First-principles data

When hexagonal K2HfH6 [P-62m] ((0001) biaxial strain, ε_∥ = +1.5%, ε_⊥ = 0) is calculated with PBEsol, the static dielectric constant is 7.4. When MgZn4S4Se [R3m] is calculated with PBEsol, the static dielectric constant is 8.8. We ran r²SCAN on orthorhombic Cs2SICl3Br2 [Fmm2] and found that its static dielectric constant is 9.3. We ran r2SCAN+D4 on orthorhombic Sr2OI2 [Ibam] and found that its static dielectric constant is 9.7. We ran PBEsol on monoclinic PbTi4O9 [C2] and found that its static dielectric constant is 29.5. When orthorhombic PdF4 [Fdd2] ((001) biaxial strain, ε_∥ = +2.4%, ε_⊥ = 0) is calculated with r²SCAN (remark: doubtful), the static dielectric constant is 4.9. When monoclinic Sc2O3 [C2/m] (cell parameters taken from Ga2O3) is calculated with PBEsol (remark: doubtful: a control may not isolate what it is meant to, or may not be quite as described), the static dielectric constant is 15.0. Experimentally, unstrained Sc2O3 (Ia-3) has a static permittivity of 14. When tetragonal Mg2LiGaS4 [I-42m] is calculated with r²SCAN, the static dielectric constant is 6.7. We ran PBEsol on rhombohedral Al2GaAs3 [R3] (cell parameters taken from Al2GaP3) and found that its static dielectric constant is 11.5. We ran r²SCAN on tetragonal ordered Sn0.5Si0.25Ge0.25O2 [I-4m2] and found that its static dielectric constant is 14.1. When orthorhombic MgHf2O5 [Cmcm] is calculated with PBEsol, the static dielectric constant is 12.2. We ran PBEsol on CuAgAl2Br8 [C2] (remark: doubtful: it relaxed to a cell whose proportions differ from the given one's by over 8%) and found that its static dielectric constant is 5.1.